MACE-MPA-0 (machine-learned potential) gives GaRuFe (P2_1/m) a volume of 13 Å³/atom.
PET-OMat-S (machine-learned potential) predicts that TiRuSi (Pnma) has a volume of 15 Å³/atom. As measured, TiRuSi (Ima2) has a volume of 14.16 Å³/atom (diffraction).
MS-B86bl gives HgPbSe2 (P4/mmm) a volume of 27 Å³/atom.
r2SCAN gives CrW2TiN4 (P3m1) a volume of 10 Å³/atom.
PET-OMat-S (machine-learned potential) predicts that Ni3IrZr2Si4 (P-4m2) (biaxially strained by +1% in the (001) plane) has a volume of 14 Å³/atom.
PBEsol gives MoTa2O8 (Cmm2) a volume of 14 Å³/atom.
HSE06 predicts that In2Ga4AlP7 (R3m) (at 4.5 GPa) has a volume of 21 Å³/atom.
LDA gives Mg2NiLi (Fm-3m) a volume of 15 Å³/atom.
MEAM (force field) predicts that NiCoFeMn (I-4m2) (pressurized to 3 GPa) has a volume of 11 Å³/atom.
r2SCAN gives SnPb2SSe2 (P-3m1) a volume of 28 Å³/atom.
MACE-MPA-0 (machine-learned potential) gives 2H-InAs (biaxially strained by -0.8% in the (10-10) plane) a volume of 29 Å³/atom. In the lab, unstrained InAs (F-43m) shows a volume of 27.79 Å³/atom (diffraction).
r2SCAN gives Ni5TiAs (P4/mmm) a volume of 12 Å³/atom.
PET-OMat-S (machine-learned potential) gives Sn4AgAuPdCo (Cm) a volume of 21 Å³/atom.
LDA gives VNbIr2O8 (Pmmm) a volume of 10 Å³/atom.
PET-MAD-S 1.6 (machine-learned potential) gives ordered Si2.5Ge0.5C2 (Imm2) (uniaxial strain ε = +2% along [100]) a volume of 12 Å³/atom.
PET-MAD-S 1.6+D3(BJ) (machine-learned potential) predicts that C18H18Br2N2O2 (P-1) (pressurized to 1 GPa) has a volume of 9 Å³/atom. As measured, C18H18Br2N2O2 (P-1) at ambient pressure has a volume of 10.70 Å³/atom (296 K, diffraction).
PBEsol gives Bi2NiRuHf2 (I-42d) a volume of 20 Å³/atom.
r2SCAN gives CoRuNiSi6 (P3m1) a volume of 13 Å³/atom.
HSE06 gives CuCa2O3 (Immm) (pressurized to 15 GPa) a volume of 11 Å³/atom. Experimentally, CuCa2O3 (Immm) at ambient pressure has a volume of 12.56 Å³/atom (diffraction).
r2SCAN gives Be4Mg3STe6 (R3m) a volume of 26 Å³/atom.
PET-MAD-S 1.6 (machine-learned potential) predicts that ZrHg2Sb (I-4m2) (-2.4% biaxial strain in the (001) plane) has a volume of 22 Å³/atom.
rVV10 gives FeCoPd6 (P4/mmm) (-2.25% biaxial strain in the (001) plane) a volume of 15 Å³/atom.
PET-OMat-S (machine-learned potential) gives Ti2WCr3C6 (C2/m) (uniaxial strain ε = -3% along [010]) a volume of 9 Å³/atom.
SevenNet-0 (machine-learned potential) predicts that wolframite-type WMgO4 (P2/c) (biaxially strained by -0.5% in the (001) plane) has a volume of 11 Å³/atom. In experiments on unstrained WMgO4 (P2/c), the volume is 11.00 Å³/atom (diffraction).
PBEsol gives Cu5Ag (R32) a volume of 12 Å³/atom.
PET-OMat-S (machine-learned potential) predicts that rutile CrO2 (P42/mnm) (remark: not the ground state) has a volume of 10 Å³/atom. When it is measured, the volume is 9.50 Å³/atom (diffraction).
PBEsol gives GaSc2B2P4N (Imm2) a volume of 16 Å³/atom.
r2SCAN gives Fe2Sr3O4I2 (I4/mmm) a volume of 20 Å³/atom.
LDA gives SnSrS3 (Cmcm) a volume of 22 Å³/atom.
r2SCAN gives Ti2ZrSi3 (I4/mmm) a volume of 17 Å³/atom.
rev-vdW-DF2 predicts that MoPt2Se6 (C2/m) has a volume of 23 Å³/atom.
GFN1-xTB (tight binding) predicts that Si3Ge6C (R3m) has a volume of 21 Å³/atom.